DFT results

GGA-PBEsol predicts that 2H-GaAs (uniaxial [0001] strain of +0.75%) has a lattice constant a of 4.005 Å, a lattice constant c of 6.657 Å, a density of 5.194 g/cm³, a mean distance to the nearest neighbour of 2.463 Å, a shortest distance from As to its first shell of neighbours of 2.463 Å and a longest distance from As to its first shell of neighbours of 2.482 Å. As measured, unstrained GaAs (F-43m) has a density of 5.31 g/cm³ (crystalline). As measured, unstrained GaAs (P63mc) has a = 3.989, c = 6.564 Å (powder).

PET-MAD-S 1.6 (machine-learned potential) predicts that ScInN₂ (No. 166) (uniaxial [0001] strain of -0.8%) has a volume of 11.8 Å³ per atom.

MS2 gives SbBN₂ (No. 160) a density of states within about 0.2 eV of the Fermi level of 0.225 states/eV per atom and a mean Fermi velocity of 5.069 10⁵ m/s.

PET-OMAD-S (machine-learned potential) predicts that In₂GaAs₂Sb (No. 156) has a volume of 28.4 Å³ per atom.

GFN1-xTB (tight binding) gives Ge₃C₂ (No. 44) (at 4 gigapascals) a calculated band gap of 0.00 eV.

vdW-DF-C09 predicts that PbAl₂ZrO₆ (No. 155) (lattice fixed to that of BaAl₂ZrO₆) has a mean electron mass of 1.38 electron masses.

GGA-PBE gives Mg2SnSiN4 (I-4) a calculated band gap of 2.19 eV.

PET-OMat-S (machine-learned potential) predicts that NbPC (No. 166) (remark: doubtful: it includes the strain energy of another functional's geometry) has an energy of formation of 0.49 eV per atom.

PET-OMAD-S (machine-learned potential) predicts that In₄NAs₃ (No. 160) (+2.4% (101̄0) biaxial strain) has a volume of 25.5 Å³ per atom.

Tersoff (force field) predicts that 3C-SiC has an energy relative to the Cm structure of -487.9 meV/atom.

GGA-PBEsol gives HfCoNiSi₂ (No. 119) (shear strain of +1.2% between the [001] and [110] directions) a mean distance to the nearest neighbour of 2.350 Å, a shortest distance from Si to its first shell of neighbours of 2.229 Å and a longest distance from Si to its first shell of neighbours of 2.296 Å.

r2SCAN+D3(BJ) gives Ti₂SeTe₃ (No. 11) (lattice fixed to that of Mo₂SeTe₃) a mean distance to the nearest neighbour of 2.650 Å and a mean distance from the Ti site to its 8 nearest neighbours of 2.867 Å.

revPBE predicts that ScAlO₃ (No. 161) (uniaxial [0001] strain of -1.2%) has a calculated band gap of 4.73 eV.

DFT-LDA gives AlB₃N₄ (No. 6) a mean electron mass of 0.63 electron masses.

WC gives BP (No. 187) a volume of 10.3 Å³ per atom. As measured, BP (F-43m) has a volume of 11.68 Å³/atom (diffraction).

PET-OMat-S+D3(BJ) (machine-learned potential) predicts that Y₆ScGaN₈ (No. 12) (uniaxial [010] strain of -1.5%) has an energy relative to the unstrained cell of 2.685 meV/atom and a uniaxial stress, positive in tension of -4.359 GPa.

GGA-PBE gives MgZnO₂ (No. 115) (+1% (001) biaxial strain) a lattice constant a of 3.317 Å, a lattice constant c of 4.480 Å, a density of 4.100 g/cm³, a mean distance to the nearest neighbour of 1.995 Å, a shortest distance from O to its first shell of neighbours of 1.989 Å and a longest distance from O to its first shell of neighbours of 2.014 Å.

GGA-PBEsol predicts that a sheet of AgBiCl4 has a mean distance to the nearest neighbour of 2.689 Å, a height between the outermost atoms of 3.220 Å, a lattice constant a of 3.970 Å, a lattice constant b of 7.035 Å and a mean distance from the Ag site to its 6 nearest neighbours of 2.768 Å.

PBE+D3(BJ) gives KNbCl₆ (No. 216) a volume of 29.5 Å³ per atom.

PBE+D3 gives RbPbI₂Br (No. 123) (at 2 gigapascals) a mean electron mass of 0.11 electron masses.

HSE06@PBE predicts that Zn₃SeTe₂ (No. 156) has a calculated smallest direct gap of 1.462 eV.

GFN1-xTB (tight binding) predicts that B6N5P (R32) has a calculated band gap of 1.78 eV.

rev-vdW-DF2 predicts that Ge₂SiC (No. 187) has a volume of 20.6 Å³ per atom.

DFT-LDA predicts that CaCeCoO₄ (No. 39) has a volume of 11.3 Å³ per atom.

PBE+D3(BJ) predicts that MgSiN2 (P3m1) has a mean electron mass of 0.28 electron masses.

GGA-PBE predicts that Ca₂TiCrO₆ (No. 123) (at 4 gigapascals) has a net moment of 0.20 μB per atom.

SCAN gives CuAl3 (Pm-3m) a lowest optical phonon at the zone centre (negative if imaginary) of 111.5 cm⁻¹.

r²SCAN gives VTa₃Si₄ (No. 47) a density of states within about 0.2 eV of the Fermi level of 0.394 states/eV per atom.

GGA-PBE gives clinopyroxene MgGeO₃ (No. 15) (uniaxial [001] strain of +4.5%, laterally clamped) a hole mass (harmonic mean over directions) of 2.250 m_e, an energy relative to the unstrained cell of 14.67 meV/atom and a uniaxial stress, positive in tension of 9.370 GPa.

GGA-PBEsol gives monoclinic RbTaO₃ a lattice constant a of 9.609 Å, a lattice constant b of 8.515 Å, a lattice constant c of 8.121 Å, a density of 6.311 g/cm³, a mean distance to the nearest neighbour of 2.086 Å and a β of the conventional cell of 95.09 °. As measured, it has a = 9.589, b = 8.505, c = 8.135 Å (X-ray diffraction, on the paper's own axes).

rev-vdW-DF2 predicts that GeGaSb₃Te₇ (No. 156) has a volume of 30.4 Å³ per atom.

GGA-PBE predicts that Ge₆SSe₂Te₃ (No. 12) has a lattice constant a of 7.115 Å, a lattice constant b of 12.32 Å, a lattice constant c of 7.089 Å, a density of 5.720 g/cm³, a mean distance to the nearest neighbour of 2.839 Å and a β of the conventional cell of 109.5 °.